Calculated properties

Compound	Symmetry	Case	Method	Remark	Result	observed
GeSiO4	Cmmm, no. 65	-	PBE+D3(BJ)	-	theoretical Eg (direct) 2.945 eV	-
MgB2	Cmmm, no. 65	-	LDA	-	volume per atom 9.2 Å3/atom	MgB2 (P6/mmm): volume 9.68 Å³/atom (diffraction)
TiW3 (0 1 0) surface	Cmmm, no. 65	film thickness 6.7 Å	PBEsol	-	theoretical band gap 0.00 eV	-
In2Bi	P63/mmc, no. 194	Vac_In× (11-fold site), supercell of 36 atoms, under indium-rich conditions	PET-MAD-S 1.6 (machine-learned potential)	-	energy of formation 0.33 eV	-
diamond cubic Si	Fd-3m	(001) surface, 16.3 Å film, hydrogen-capped	PET-MAD-S 1.6 (machine-learned potential)	-	excess energy per unit surface area vs. the bulk and free H2 molecules 0.604 J/m²	-
β-MoB2	R-3m, no. 166	-	LAK	-	DOS near EF (about ±0.4 eV) 0.278 states/eV per atom	-
B3N2P	P3m1, no. 156	-	PBEsol	-	ΔEf -0.58 eV/atom	-
PbCd4S5 (0 1 0) surface	C2/m, no. 12	film thickness 3.9 Å	PBEsol	-	surface energy σ 0.40 J/m²	-
YNbO4 (0 0 1) surface	P2/c, no. 13	film thickness 10.6 Å	r²SCAN	-	theoretical band gap 3.81 eV	bulk YNbO4 (monoclinic fergusonite, C2/c): band gap 4.55 eV (powder, UV-vis diffuse reflectance)
BaSi6N8	Imm2, no. 44	C_N (site 3 of 3), 1 of 16 replaced	LAK	-	total spin magnetic moment of the cell 1 Bohr magnetons; highest spin magnetic moment among all atomic sites 0.363 Bohr magnetons	-
Ta6B4AlSi	C2/m, no. 12	-	PBE	-	theoretical band gap 0.00 eV	-
La2NP	R-3m, no. 166	C_N, biaxial ε∥ = +1% in (0001) ({111} in cubic indices), 1/7 substitution	LDA	doubtful: it includes the strain energy of another functional's geometry	ΔE_sub 3.95 eV	-